First-principles data

r2SCAN run on Eu2IrIn in No. 225 finished: volume = 25 Å³/atom
PBE run on Mo (molybdenum) finished: volume = 16 Å³/atom; vs measured: volume 15.57 Å³/atom (diffraction)